Computed values

CaF2-type Al2Pt by r2SCAN meta-GGA -> cell volume per atom 17.1 Å3/atom [experimental value: volume 17.20 Å³/atom (diffraction)]